{"formula": "WC-type AsTa", "xc": "SCAN", "N(E) within ~0.2 eV of EF [states/eV per atom]": 0.139}
{"formula": "cubic perovskite O3PbSn", "xc": "revTPSS", "mean atomic volume [Å^3/atom]": 13.8, "measured": "O3PbSn (Fd-3m): volume = 15.39 Å³/atom (diffraction)"}
{"formula": "O6Si2Ti", "sg": "C222", "xc": "GGA-PBE", "mean atomic volume [Å^3/atom]": 15.9}
{"formula": "BiNaS2", "sg": "Cmmm", "xc": "GGA-PBE", "effective mass of electrons [m₀]": 0.15}
{"formula": "Al5Nb3", "sg": "Pmmm", "xc": "MACE-MPA-0 (machine-learned potential)", "lowest q = 0 optical phonon frequency ν_opt (minus sign if imaginary) [cm⁻¹]": 131.8}
{"formula": "Ag3BrCl2", "sg": "Immm", "xc": "revPBE", "GH [GPa]": 6.25, "modulus of elasticity (Hill average) [GPa]": 17.54, "ν (Hill average)": 0.403, "polycrystalline longitudinal sound velocity [km/s]": 2.698, "S-wave velocity of the polycrystalline material [km/s]": 1.087}
{"formula": "InAl2Sb3", "sg": "P3m1", "xc": "GW (G0W0@LDA)", "calculated band gap [eV]": 1.04}
{"formula": "ordered Sn0.125Si0.875", "sg": "Pm", "case": "-0.75% (100) biaxial strain", "xc": "GGA-PBE", "longest Si–neighbour distance in the first coordination sphere [Å]": 2.589, "(100) out-of-plane strain [%]": 0.250}
{"formula": "CsO9VW2", "sg": "Cccm", "xc": "r²SCAN", "largest local magnetic moment (spin contribution) [μB]": 0.000}
{"formula": "O5VW", "sg": "Pmn21", "xc": "HSE06", "magnetic moment per atom [μ_B/atom]": 0.14}
{"formula": "PtSiTi", "sg": "Pnma", "case": "-1% (010) biaxial strain", "xc": "PET-MAD-S 1.6 (machine-learned potential)", "remark": "without LO-TO splitting", "highest phonon wavenumber at q = 0 (without LO–TO splitting) [cm⁻¹]": 442}
{"formula": "Co2PtNi", "sg": "Cmmm", "case": "on the lattice of Co2PtPd", "xc": "r²SCAN", "N(E) within ~0.2 eV of EF [states/eV per atom]": 0.860, "mean Fermi speed [10⁵ m/s]": 3.558, "spin polarization near EF [%]": -68.61, "largest local magnetic moment (spin contribution) [μB]": 2.133}
{"formula": "TlGaF4", "sg": "I-4m2", "xc": "LDA", "mean atomic volume [Å^3/atom]": 15.8}
{"formula": "BInNSb", "sg": "Cm", "case": "at 1.5 GPa", "xc": "LDA", "calculated band gap [eV]": 0.00}
{"formula": "ordered ZnS0.6Se0.2Te0.2", "sg": "Imm2", "case": "under biaxial strain of -1.5% in the (001) plane, other dimensions fixed", "xc": "LAK", "calculated band gap [eV]": 1.80}
{"formula": "BaCr2Nb2O9", "sg": "Cmc21", "xc": "PBE+U", "largest local magnetic moment (spin contribution) [μB]": 2.990}
{"formula": "MoSe3TaTe", "sg": "P3m1", "xc": "PBE+rVV10L", "remark": "doubtful: it includes the strain energy of another functional's geometry", "ΔHf [eV atom⁻¹]": -0.62}
{"formula": "ordered Mg0.5Cd0.5WO4", "sg": "P2", "xc": "GGA-PBEsol", "remark": "doubtful", "hole eff. mass (directional harmonic avg.) [m₀]": 2.277}
{"formula": "ordered Mg0.625Zn0.375Se", "sg": "R3m", "xc": "PBE+D3(BJ)", "remark": "doubtful: it includes the strain energy of another functional's geometry", "ΔHf [eV atom⁻¹]": -0.92}
{"formula": "SnCdSe2", "case": "sheet, +0.75% uniaxial strain along a shortest lattice vector", "xc": "GGA-PBEsol", "remark": "doubtful", "ionisation energy [eV]": 5.45}
{"formula": "CsCl-type AgMg", "xc": "AM05", "N(E) within ~0.2 eV of EF [states/eV per atom]": 0.274, "mean Fermi speed [10⁵ m/s]": 12.87}
{"formula": "ordered PtNiGe0.25Si1.75", "sg": "Pm", "case": "-1.2% (001) biaxial strain", "xc": "GGA-PBE", "unit-cell edge length a [Å]": 7.893, "cell parameter along the b axis [Å]": 3.475, "c [Å]": 8.092, "density [g/cm³]": 9.651, "average distance from each atom to its closest neighbor [Å]": 2.351, "shortest Ge–neighbor distance in the first coordination shell [Å]": 2.405}
{"formula": "C2ScTa", "sg": "R-3m", "case": "+0.8% (0001) biaxial strain", "xc": "GGA-PBE", "calculated band gap [eV]": 0.00}
{"formula": "FeCo7", "sg": "Fmmm", "case": "-3% biaxial strain in the (010) plane, other dimensions held", "xc": "GGA-PBE", "remark": "doubtful", "ΔE vs. the undeformed cell [meV atom⁻¹]": 31.69}